titanium monosilicide in #65, -0.8% biaxial strain in the (010) plane | DFT-PBE | theoretical band gap 0.0 eV; vs measured: unstrained TiSi (Pnma): band gap 0 eV (metallic, no gap)
NbMnLi<sub>2</sub>O<sub>4</sub> in #74, +1.5% biaxial strain in the (010) plane, other dimensions held | DFT-PBE | density of states within about 0.4 eV of the Fermi level 0.192 states/eV per atom | spin polarisation near the Fermi level -42.31 % | largest spin moment on one atom 3.984 μB | energy relative to the unstrained cell 3.214 meV/atom | mean in-plane stress, positive in tension 3.369 GPa
MoW<sub>3</sub>GeSi<sub>7</sub> in #38, +1.5% biaxial strain in the (010) plane | DFT (r2SCAN) | volume 14 Å³/atom
zinc metasilicate in #44, -1.2% uniaxial strain along [100] | DFT-PBEsol | volume 9 Å³/atom; vs measured: unstrained ZnSiO3 (C2/c): volume 11.05 Å³/atom (diffraction)
NbScGe<sub>2</sub>F<sub>6</sub> in #38 | r2SCAN+rVV10 (remark: doubtful) | density of states within about 0.2 eV of the Fermi level 0.210 states/eV per atom
Ge2Sn2SeTe3 in P4/mmm | DFT (LDA) | volume 27 Å³/atom
In3Al3P2Sb4 in P3m1, at 2 GPa | MACE-MPA-0 (machine-learned potential) | volume 28 Å³/atom
H<sub>4</sub>InNF<sub>4</sub> in #140 | PBE+D3(BJ) | density 3.194 g/cm³ | mean distance to the nearest neighbour 1.553 Å | lattice constant a 5.669 Å | lattice constant c 13.52 Å | mean distance from the In site to its 6 nearest neighbours 2.092 Å
InCuCs<sub>2</sub>Br<sub>6</sub> in #139 | hybrid DFT (HSE06) | theoretical band gap 1.5 eV
CaF2-type nickel disilicide, +1.8% shear strain between [001] and [110] | DFT-PBE | density of states within about 0.2 eV of the Fermi level 0.305 states/eV per atom | mean Fermi velocity 6.704 10⁵ m/s | energy relative to the unstrained cell 0.812 meV/atom | shear stress 1.186 GPa
Sr<sub>6</sub>Li<sub>2</sub>SbAsO<sub>12</sub> in #148, +0.8% biaxial strain in the (11-20) plane | DFT (r2SCAN) | volume 14 Å³/atom
Zr<sub>2</sub>PbBaO<sub>6</sub> in #121 | DFT-PBEsol (remark: doubtful) | mean electron mass 0.47 m_e
Ba4Y2Co6O13 in Fmmm | DFT (r2SCAN) | largest spin moment on one atom 2.500 μB
rhombohedral antimony triselenide | PET-OMAD-S+D3(BJ) (machine-learned potential) (remark: without LO-TO splitting) | top optical phonon 205 cm-1; vs measured: Sb2Se3 (Pnma): highest zone-centre phonon 213 cm⁻¹ (at 300 K, by Raman spectroscopy, on a single crystal)
NbVN<sub>2</sub> in #156, at 10 GPa | DFT (LDA) | density of states within about 0.4 eV of the Fermi level 0.556 states/eV per atom
Mn7FeNi8 in Fmmm | DFT-PBEsol | density of states within about 0.4 eV of the Fermi level 0.841 states/eV per atom | spin polarisation near the Fermi level -47.38 % | largest spin moment on one atom 3.469 μB
CdIn2GeO6 in P-6m2, on the lattice of ZnIn2GeO6 | DFT (r2SCAN) | density of states within about 0.2 eV of the Fermi level 0.086 states/eV per atom
Al<sub>3</sub>CuNiCo in #63, at 3 GPa | r2SCAN+rVV10 | density of states within about 0.4 eV of the Fermi level 0.460 states/eV per atom
Al<sub>3</sub>Cd<sub>5</sub> in #38 | PET-OMat-S (machine-learned potential) | volume 21 Å³/atom
PtPdNi2Si4 in Pm, +2.4% biaxial strain in the (001) plane | DFT-PBE | longest distance from Ni to its first shell of neighbours 2.843 Å | strain normal to the (001) plane -2.290 %
body-centered cubic sodium, at 4 GPa | DFT-PBE | lattice constant a 3.815 Å | density 1.375 g/cm³ | mean distance to the nearest neighbour 3.304 Å | shortest distance from Na to its first shell of neighbours 3.304 Å | longest distance from Na to its first shell of neighbours 3.304 Å | change in volume -25.65 %; vs measured: Na (Im-3m) at ambient pressure: density 0.971 g/cm³ (at STP); Na (bcc, Im-3m) at ambient pressure: a = 4.29 Å (298 K)
YPt2InSb in P4/nmm | PET-MAD-S 1.6 (machine-learned potential) (remark: without LO-TO splitting) | top optical phonon 201 cm-1
lanthanum hexaboride in #221, -3% biaxial strain in the (111) plane | DFT-PBEsol | volume 10 Å³/atom; vs measured: unstrained LaB6 (Pm-3m): volume 10.26 Å³/atom (diffraction)
monoclinic Ru2FeNi in C2/m, #12, under biaxial strain of -1.2% in the (001) plane | MACE-MPA-0 (machine-learned potential) | energy relative to the unstrained cell 3.980 meV/atom | mean in-plane stress, positive in tension -4.244 GPa
Zr<sub>2</sub>SnCaS<sub>6</sub> in #123 | DFT-PBE | energy of formation -1.1 eV/atom
rock-salt CdTe in Fm-3m | DFT (LDA) | elastic constant C44 17.71 GPa | Poisson's ratio (Hill average) 0.329 | longitudinal speed of sound in a polycrystal 3.594 km/s | transverse speed of sound in a polycrystal 1.815 km/s | elastic Debye temperature 204.7 K; vs measured: CdTe (F-43m): longitudinal speed of sound 3.08 km/s; CdTe (zincblende, F-43m): Poisson's ratio 0.41, transverse speed of sound 1.7 km/s (300 K), Debye temperature 160 K (calorimetric, low-temperature limit)
NbSSe, isolated sheet, -3% biaxial strain in its plane | DFT-PBEsol | density of states within about 0.2 eV of the Fermi level 0.874 states/eV per atom | energy relative to the unstrained cell 28.16 meV/atom | mean in-plane stress, positive in tension -4.634 N/m
PdTiZr<sub>2</sub>Si<sub>4</sub> in #6, -1.2% biaxial strain in the (001) plane | DFT-PBE | volume 17 Å³/atom
InGaAsSb in Pmm2, -3% biaxial strain in the (001) plane | PET-MAD-S 1.6 (machine-learned potential) | lowest optical phonon at the zone centre (negative if imaginary) 53.51 cm⁻¹
anatase titanium dioxide, -3% biaxial strain in the (110) plane | GFN1-xTB (tight binding) | energy relative to the unstrained cell 13.18 meV/atom | mean in-plane stress, positive in tension -7.150 GPa
BiHgRb<sub>2</sub>F<sub>6</sub> in #225 | DFT-PBEsol | energy of formation -2.2 eV/atom
Y<sub>2</sub>GeSiO<sub>7</sub> in #6, +2% biaxial strain in the (001) plane | DFT-PBE | theoretical band gap 4.2 eV